Calculated properties

Within DSH, the neutral Br vacancy in HgC4N2H4Br2 in C2/m, No. 12 (cell size N_atoms = 26) (remark: doubtful) is found to have a theoretical maximum bandgap in the neighbourhood of the Fermi energy of 2.259 eV. Within AM05, ordered In0.4Al0.6P0.2As0.8 in R3m, No. 160 is found to have a theoretical maximum bandgap in the neighbourhood of the Fermi energy of 0.715 eV and a theoretical energy gap between occupied and unoccupied states of 0.715 eV. Ba2NCl in R-3m was studied in GW (G0W0 from HSE06), where its theoretical maximum bandgap in the neighbourhood of the Fermi energy equals 2.196 eV and its theoretical energy gap between occupied and unoccupied states equals 2.196 eV. Within r²SCAN+rVV10, In2Sc2K4PO7 in P1, No. 1 (mid pair) is found to have a theoretical maximum bandgap in the neighbourhood of the Fermi energy of 1.892 eV and a theoretical energy gap between occupied and unoccupied states of 1.892 eV. Zr substituting for Ag in AgAlS2 in P3m1 (1 in 9) was studied in r2SCAN meta-GGA, where its theoretical maximum bandgap in the neighbourhood of the Fermi energy equals 1.307 eV and its theoretical energy gap between occupied and unoccupied states equals 0.185 eV. Experiment gives undoped AgAlS2 (I-42d) a band gap of 3.13 eV (single crystal, room-temperature gap). Within HSE06 hybrid DFT, Na2SiTeO6 in R3, No. 146 is found to have a theoretical maximum bandgap in the neighbourhood of the Fermi energy of 5.400 eV and a theoretical energy gap between occupied and unoccupied states of 5.400 eV. The neutral Mn vacancy in MnHfO4 in P2/c, No. 13 (cell size N_atoms = 24) was studied in DD-r²SCANH (remark: not the ground state; doubtful), where its theoretical maximum bandgap in the neighbourhood of the Fermi energy equals 0.923 eV, its theoretical energy gap between occupied and unoccupied states equals 0.587 eV, its total spin moment ms of the cell equals 5 Bohr magnetons and its largest single-site spin moment (m_max) equals 2.642 Bohr magnetons. Within HSE06 hybrid DFT, Cr replacing vanadium in VHfF6 in Fm-3m, No. 225 (substituted fraction x = 1/4) (remark: doubtful) is found to have a theoretical maximum bandgap in the neighbourhood of the Fermi energy of 3.422 eV. Sb replacing Si in ZnCu2SiSe4 in Pmn21, No. 31 (substituted fraction x = 1/4) was studied in r2SCAN meta-GGA, where its theoretical maximum bandgap in the neighbourhood of the Fermi energy equals 0.600 eV and its theoretical energy gap between occupied and unoccupied states equals 0.024 eV. When undoped ZnCu2SiSe4 (wurtz-stannite, Pmn21) is measured, the band gap is 2.2 eV (indirect, E parallel to c, extrapolated to 0 K). Within DFT (PBEsol), P replacing Ge in α-PbO2-type GeO2 in Pbcn, No. 60 (substituted fraction x = 1/8) is found to have a theoretical maximum bandgap in the neighbourhood of the Fermi energy of 1.522 eV and a theoretical energy gap between occupied and unoccupied states of 0.000 eV. In experiments on undoped GeO2 (rutile, P42/mnm), the band gap is 4.68 eV (10 K, optical absorption). Within GW (G0W0 from r²SCAN), a neutral Mn-on-Sc antisite in MnSc2TeO8 in Cmmm, No. 65 (cell size N_atoms = 24) is found to have a theoretical maximum bandgap in the neighbourhood of the Fermi energy of 0.944 eV and a theoretical energy gap between occupied and unoccupied states of 0.944 eV. Within HSE06 hybrid DFT, Be replacing Mg in chalcopyrite MgSiP2 (substituted fraction x = 1/10) is found to have a theoretical maximum bandgap in the neighbourhood of the Fermi energy of 2.048 eV and a theoretical energy gap between occupied and unoccupied states of 2.048 eV. Experimentally, undoped MgSiP2 (chalcopyrite, I-42d) has a band gap of 2.34 eV (UV-vis-NIR transmittance). skippenite (Bi2Se2Te) was studied in HISS+SOC, where its theoretical maximum bandgap in the neighbourhood of the Fermi energy equals 0.374 eV and its theoretical energy gap between occupied and unoccupied states equals 0.374 eV. Measurements on Bi2Se2Te (alloy, R-3m) find a band gap of 0.25 eV (ARPES at 10-80 K). The neutral Se vacancy (site 2 of 4) in SnPb6Se4Te3 in Cm, No. 8 (cell size N_atoms = 42) was studied in HSE06 hybrid DFT (remark: doubtful), where its theoretical maximum bandgap in the neighbourhood of the Fermi energy equals 0.462 eV. A neutral Sn-on-Se antisite (8-fold site) in a sheet of SnW2S4Se2 (cell size N_atoms = 27) was studied in PBE0@PBE (remark: doubtful), where its theoretical maximum bandgap in the neighbourhood of the Fermi energy equals 1.385 eV and its theoretical energy gap between occupied and unoccupied states equals 1.385 eV. Te replacing S (site 3 of 3) in ordered MoS1.5Se0.5 in P-6m2, No. 187 (substituted fraction x = 1/18) was studied in HSE06+D3(BJ), where its theoretical maximum bandgap in the neighbourhood of the Fermi energy equals 1.024 eV and its theoretical energy gap between occupied and unoccupied states equals 1.024 eV. As measured, MoS1.5Se0.5 (alloy, P63/mmc) has an optical gap of 1.79 eV (1 layer, photoluminescence).